scheelite-type hafnium germanate / DFT (r2SCAN) / computed band gap E_g: 4.92 eV
CeCrN2 [Pnma] / DFT (r2SCAN) / maximum magnetic moment on an individual atom: 2.30 Bohr magnetons / J_s: 0.00 T / lowest energy among non-FM spin configurations, referenced to FM: -240 meV per magnetic atom
tetradymite-type Sb₂Te₂Se [#166] / hybrid DFT (HSE06) / computed E_g (direct): 0.35 eV [experiment: band gap 0.34 eV (296 K, optical transmission)]
low quartz (silica) / derived from AFQMC on cohesion (with the RPA's size correction) / correlation contribution to E_coh: 1.88 eV per atom
RbSrBO3 [P213] / DFT (r2SCAN) / net magnetic moment μ: 0.00 μB per atom
CuInSiTe4 [I-4] / hybrid DFT (HSE06) / computed band gap E_g: 1.54 eV
rhombohedral Fe₅Ni₂(101̄4) surface [#166] / DFT (r2SCAN) / work function: 4.16 eV
ilmenite cobalt titanate / DFT (r2SCAN) / ΔE_f: -2.47 eV per atom [experiment: formation enthalpy -291.5 kcal/mol (298 K)]